First-principles data

crystal  space group  system  experimental value  theory  volume [Å³/atom]
Rh-Sn compound RhSn₂  #140  biaxial ε_∥ = +2%, (001) plane  unstrained RhSn2 (I4/mcm): volume 19.25 Å³/atom (diffraction)  r²SCAN+D3(BJ)  20
Sc-Zn-Sn compound ScZnSn  #63  -  -  HSEsol  19